Calculated properties

## Zr4Mn3Fe3Ni2 (space group P63/mmc)
DFT-r2SCAN results
volume: 15.2 A^3/atom

## Tl3NbS4 (thallium niobium sulfide) (space group Pnma, #62)
r²SCAN+rVV10 results
volume: 28.7 A^3/atom

## ThLa4Se4S4 (space group I-4, #82)
r²SCAN+rVV10 results
volume: 26.4 A^3/atom

## AlBeZnLiS4 (space group Pc, #7)
DFT-r2SCAN results
volume: 18.2 A^3/atom

## Li-Mg-Ni compound Li17Mg18Ni4 (space group I4/mmm, #139)
DFT-r2SCAN results
volume: 18.7 A^3/atom

## Ni2Cu4Zn5Ga2 (space group R-3m)
DFT-r2SCAN results
volume: 12.8 A^3/atom

## Cs2Hg3C22 (space group P2/m)
DFT-r2SCAN results
volume: 14.2 A^3/atom

## Ta2V3Si (space group P63/mmc)
DFT-r2SCAN results
volume: 14.6 A^3/atom

## PdCrO4 (palladium chromium oxide) (space group C2/c, #15)
r²SCAN+U results
volume: 14.7 A^3/atom

## Cs2Au (space group R-3m)
r²SCAN+rVV10 results
volume: 64.5 A^3/atom

## Ca2PtTiSi2O10 (space group Pc)
DFT-r2SCAN results
volume: 11.6 A^3/atom

## K2MoO4 (dipotassium molybdate) (space group Fd-3m, #227)
r²SCAN+U+rVV10 results
volume: 17.1 A^3/atom
experiment: K2MoO4 (C2/m): volume 18.21 Å³/atom (diffraction)